Calculated properties

Within rev-vdW-DF2, NbTiSe₂Te₂ [C2/m] is found to have a N(E) within ~0.4 eV of EF of 0.743 states/eV per atom.
Ag₅Co [Cmmm] was studied in SevenNet-l3i5 (machine-learned potential) (remark: not the ground state), where its K0 equals 120 GPa.
Within HSE06 hybrid DFT, Li₇Pt [Fm3̄m] (remark: doubtful: the k-mesh, or the interpolation on it, may be too coarse) is found to have a N(E) within ~0.2 eV of EF of 0.247 states/eV per atom.
Ti₂Al₂O₇ [C2/c] (at 12 GPa) was studied in DD-RSH-CAM, where its theoretical band gap equals 6.04 eV.
Within r2SCAN meta-GGA, Zn₆IrSrBa [P3m1] is found to have a softest optical mode frequency at q = 0 (negative if unstable) of 43.80 cm-1.
C₁₄H₁₀Br₄FeS₉ [P1̄] was studied in r2SCAN0, where its net magnetic moment μ equals 0.13 Bohr magnetons per atom.
Within GW (G0W0@r2SCAN), RhCaRbF₆ [F4̄3m] is found to have a theoretical minimum direct band gap of 6.128 eV.
InCaBr₃ [R3m] was studied in DD-RSH-CAM, where its theoretical band gap equals 5.67 eV.
AlCuNi₂ [P4/mmm] was studied in DFT (PBEsol), where its enthalpy of formation equals -0.42 eV per atom. In the lab, AlCuNi2 (alloy, Pm-3m) shows a formation enthalpy of -155.6 kJ/mol (high-temperature direct reaction calorimetry).
Within DFT-LDA, Ni₆PtCo [P6̄m2] is found to have a V/N of 10.8 Å³/atom.
VTi₃Te₆ [R3̄] was studied in PET-OMat-S (machine-learned potential), where its K0 equals 39 GPa.
AgCuGa₂O₄ [P6̄m2] was studied in DFT (PBEsol), where its electron band mass equals 0.42 mₑ.
Within PBEsol+D3, BPH5Br [Cmc21] is found to have a theoretical minimum direct band gap of 4.880 eV.
Within HSE06 hybrid DFT, AlPt₁₂Fe₃ [P4/mmm] (remark: not the ground state; doubtful: it includes the strain energy of another functional's geometry) is found to have an enthalpy of formation of -0.56 eV per atom.
Within r2SCAN meta-GGA, Hf6MoCo5 [Immm] (on the lattice of Ti6MoCo5) (remark: doubtful: a missing or small moment may come from starting with too little spin, or none) is found to have a N(E) within ~0.4 eV of EF of 0.707 states/eV per atom.
CuAg₂NiO₄ [P2/m] (+0.5% biaxial strain in the (001) plane) was studied in DFT (PBEsol) (remark: doubtful), where its strain-induced change in total energy equals 0.274 meV/atom and its mean in-plane stress (negative in compression) equals 1.133 GPa.